crystal & space group & case & theory & remark & result & measured \\
\hline
W3S5Te & Cm & sheet, 1 layer & PET-MAD-S 1.6+D3(BJ) (machine-learned potential) & - & formation energy -0.76 eV/atom & - \\
Sb$_2$SeTe$_2$ & No. 160 & sheet, 1-layer-thick film & LDA & doubtful & ionization potential 5.09 eV & - \\
indium monoantimonide (InSb) & No. 205 & (0 0 1) surface, 4.0 Å thick & PBEsol & - & mean distance to the nearest neighbour 2.784 Å; distance between the film's outermost nuclei 2.742 Å; shortest distance between two atoms 2.784 Å & - \\
SnGeSi$_4$O$_{12}$ & No. 5 & - & PBEsol & - & volume 13.6 Å³/atom & - \\
zinc blende Si$_{0.5}$Ge$_{0.5}$ & - & (1 1 0) surface, 5.9 Å thick hydrogen-passivated film & PBE & - & ionization potential 4.80 eV & - \\
AlB2 & - & (11-20) film, about 8 Å thick, with W for the outermost Al & WC & - & work function 5.33 eV & - \\
CuAl2-type chromium diantimonide & No. 140 & (1 0 1) surface, 6.5 Å thick & PBE & - & density of states within about 0.2 eV of the Fermi level 0.763 states/eV per atom; spin polarisation near the Fermi level 23.29 %; largest spin moment on one atom 3.051 μB & - \\
CaRh$_2$ intermetallic & No. 227 & Pd substituting for Rh, on 1 of 16 sublattice sites & PBE & - & density of states within about 0.4 eV of the Fermi level 0.982 states/eV per atom & - \\
BiSb5Te9 & P1 & neutral Te vacancy (site 6 of 9), 30-atom cell, from the pure elements & r2SCAN+rVV10 & doubtful: it includes the strain energy of another functional's geometry & formation energy 1.73 eV & - \\
RuAg2 & Fm-3m & (111) surface, 7.2 Å film & PBE & - & mean distance to the nearest neighbour 2.648 Å; distance between the film's outermost nuclei 4.952 Å; shortest distance between two atoms 2.630 Å & - \\
4H-Ge & P63/mmc & Sb substituting for Ge (site 1 of 2), 1 in 32 & PBE & doubtful & substitution energy 0.49 eV & - \\
BiSbSe$_2$I$_2$ & No. 11 & sheet, 2-layer & PBE+D3(BJ) & - & ionization potential 5.70 eV & - \\
inverse Heusler Fe$_2$NiSi & - & - & PBEsol & - & volume 10.8 Å³/atom & - \\
yttrium scandium nitride (YScN$_2$) & No. 123 & (1 1 0) surface, 11.8 Å thick & PBE & - & mean distance to the nearest neighbour 2.279 Å; distance between the film's outermost nuclei 9.548 Å; shortest distance between two atoms 2.157 Å & - \\
Mg3Cd & P63/mmc & (10-11) surface, 14.9 Å film & PBE & - & work function 3.81 eV & - \\
Cu2ZnGeTe4 & I-42m & - & r2SCAN & - & lattice constant a 6.034 Å; lattice constant c 11.96 Å & a = 5.999, c = 11.918 Å (powder X-ray diffraction) \\
Zr$_3$Ge$_3$N$_8$ & No. 5 & Al substituting for Ge (site 2 of 2), on 1 of 6 sublattice sites & PBEsol & - & substitution energy -1.10 eV & - \\
ordered GaTe$_{0.5}$S$_{0.5}$ & - & sheet & r2SCAN & doubtful & ionization potential 5.07 eV & - \\
Au$_5$CuSn$_6$ intermetallic & No. 12 & neutral Sn vacancy (next to 6 Au), 36-site supercell & r2SCAN & - & density of states within about 0.4 eV of the Fermi level 0.379 states/eV per atom & - \\
barium metatantalate (BaTa$_2$O$_6$) & No. 55 & (1 0 0) surface, 6.1 Å thick & LDA & - & ionization potential 5.98 eV & - \\
lead zirconium tantalum oxide (Pb$_2$ZrTaO$_6$) & No. 123 & N substituting for O (next to 2 Ta), x_N = 16.7% & LDA & - & density of states within about 0.4 eV of the Fermi level 0.003 states/eV per atom & - \\
cubic BaTiO3 & Pm-3m & - & HSE06+D3(BJ) & - & theoretical band gap 3.27 eV & band gap 3.41 eV (thermal gap from high-temperature equilibrium conductivity (above 600 C), conductivity minimum vs PO2) \\
scandium gallium nitride (Sc$_2$GaN$_3$) & No. 164 & - & PW91 & doubtful: it includes the strain energy of another functional's geometry & formation energy -1.52 eV/atom & - \\
AuAg intermetallic & - & (11-20) film, thickness of about 7 Å, with substitution of the outermost Ag by Pt & PBEsol & - & mean distance to the nearest neighbour 2.681 Å; height between the outermost atoms 5.532 Å; distance from a replaced site to the nearest atom of the rest of the film 2.642 Å & - \\
rutile CrO2 & P42/mnm & Sc substituting for Cr, 1 in 8 & SCAN & doubtful: it includes the strain energy of another functional's geometry & substitution energy -1.82 eV & - \\
HfVN2 & P-6m2 & (11-20) surface, 7.3 Å film & r2SCAN & - & surface energy 2.21 J/m2 & - \\
zabuyelite (dilithium carbonate) & No. 15 & - & PET-OMAD-S (machine-learned potential) & - & volume 9.7 Å³/atom & volume 9.74 Å³/atom (diffraction) \\
rock salt tantalum(IV) carbide & No. 225 & (1 1 0) surface, 11.1 Å thick & MACE-MPA-0 (machine-learned potential) & - & surface energy 2.65 J/m2 & TaC (phase not stated): mean surface energy 1.29 J/m² (1373 K) \\
cadmium monoxide (CdO) & No. 225 & (0 0 1) surface, 11.9 Å thick & PBE & - & surface energy 0.54 J/m2 & CdO (Fm-3m): mean surface energy 0.5 J/m² (rough surface enthalpy from heat of dissolution of powder, heat of solution calorimetry) \\
TaNbC2 & Pmma & - & RPBE & - & density of states within about 0.4 eV of the Fermi level 0.409 states/eV per atom & - \\
yttrium orthotantalate (YTaO$_4$) & No. 4 & (0 0 1) surface, 10.6 Å thick & PBEsol & - & mean distance to the nearest neighbour 2.021 Å; distance between the film's outermost nuclei 9.615 Å; shortest distance between two atoms 1.958 Å & - \\
fluorite CdF2 & Fm-3m & (110) surface, 9.5 Å film & LDA & - & ionization potential 7.73 eV & CdF2 (Fm-3m): ionisation energy 11.7 eV (photoemission threshold, UPS) \\